PBEsol predicts that In2AgAu3Sn3 (No. 156) has a volume of 23 Å³/atom.
PBEsol predicts that Hf2MoCo6Al3 (No. 123) (+1.2% isotropic strain within the (001) plane) has a volume of 13 Å³/atom.
PET-OMat-S (machine-learned potential) predicts that CeAu4ZnGa (I-4m2) has a volume of 20 Å³/atom.
rev-vdW-DF2 predicts that Ta2Te3 (No. 12) (uniaxially strained by -0.5% along [010]) has a volume of 26 Å³/atom. Experiment gives unstrained Ta2Te3 (C2/m) a volume of 25.83 Å³/atom (diffraction).
PBEsol gives YSO (No. 12) (Cm site ordering, fraction of unlike pairs = 54%) a volume of 17 Å³/atom.
HISS predicts that MgZrZn (No. 129) has a volume of 20 Å³/atom.
PET-OMat-S (machine-learned potential) predicts that In2AlP2As (No. 156) has a volume of 25 Å³/atom.
r2SCAN gives Cd6ZnS2Se5 (R3m) (-2.4% biaxial strain in the (0001) plane) a volume of 26 Å³/atom.
r2SCAN gives CdMg7S6Se2 (No. 156) (+3% isotropic strain within the (0001) plane) a volume of 25 Å³/atom.
MACE-MPA-0 (machine-learned potential) gives Sc6SiC (P2/m) a volume of 22 Å³/atom.
PET-MAD-S 1.6 (machine-learned potential) predicts that ZrVMo2N4 (No. 156) has a volume of 10 Å³/atom.
CAM-B3LYP predicts that K2Ca2SbBi (P4mm) has a volume of 40 Å³/atom.
r2SCAN gives NbCo3NiAg (No. 9) (remark: doubtful) a volume of 13 Å³/atom.
PET-OMAD-S (machine-learned potential) predicts that Ba2SrWO6 (No. 12) (+0.75% isotropic strain within the (010) plane) has a volume of 16 Å³/atom.
PET-OMat-S (machine-learned potential) predicts that PtIn4 (No. 229) has a volume of 26 Å³/atom.
PBEsol predicts that MoPd7 (No. 139) (-0.75% isotropic strain within the (100) plane) has a volume of 14 Å³/atom.
PBEsol predicts that MoCo5Pt6 (No. 71) (at 2 GPa) has a volume of 13 Å³/atom.
HISS gives MnCoP2 (P4/mmm) (at 6 GPa) a volume of 10 Å³/atom.
rMS-RPBEl gives Hf4Pt3Ag (No. 6) a volume of 19 Å³/atom.
PBEsol predicts that Pb2CdS3 (No. 139) has a volume of 24 Å³/atom.
PBEsol predicts that Sc4IrCu3 (No. 139) (I4/mmm site ordering, fraction of unlike pairs = 50%) has a volume of 16 Å³/atom.
BLYP predicts that antiperovskite Ba3SnO (-1.5% isotropic strain within the (001) plane) has a volume of 34 Å³/atom. Experimentally, unstrained Ba3SnO (Pm-3m) has a volume of 32.34 Å³/atom (diffraction).
rev-vdW-DF2 predicts that SnSeTe (No. 164) has a volume of 28 Å³/atom.
rev-vdW-DF2 gives C6H16Cu2N2O12 (No. 2) (at 0.5 GPa) a volume of 9 Å³/atom. In experiments on C6H16Cu2N2O12 (P-1) at ambient pressure, the volume is 9.22 Å³/atom (293 K, diffraction).
HSE06+D3 predicts that C20H14N2 (No. 2) (at 1 GPa) has a volume of 9 Å³/atom. Measurements on C20H14N2 (P-1) at ambient pressure find a volume of 9.23 Å³/atom (293 K, diffraction).
PET-MAD-S 1.6 (machine-learned potential) gives MoCuAl2 (No. 123) (+1.2% isotropic strain within the (100) plane) a volume of 14 Å³/atom.
r2SCAN gives Cs2H2Te (No. 15) (-1% isotropic strain within the (010) plane) a volume of 35 Å³/atom.
r2SCAN predicts that B1 YSe has a volume of 24 Å³/atom. Experimentally, it has a volume of 23.76 Å³/atom (diffraction).
HSE06 predicts that Zn2In2GaGe (No. 1) (+1.6% isotropic strain within the (001) plane) (remark: doubtful: this method may have relaxed the cell to another structure than the given one) has a volume of 21 Å³/atom.
r2SCAN gives Ba2UCuO6 (No. 87) a volume of 15 Å³/atom.
PET-OMat-S (machine-learned potential) gives MoCo2Ti (No. 139) (at 2.5 GPa) a volume of 13 Å³/atom.
MACE-MPA-0 (machine-learned potential) gives Pb5SSe2Te2 (R-3m) (R-3m order with 29% unlike pairs) a volume of 32 Å³/atom.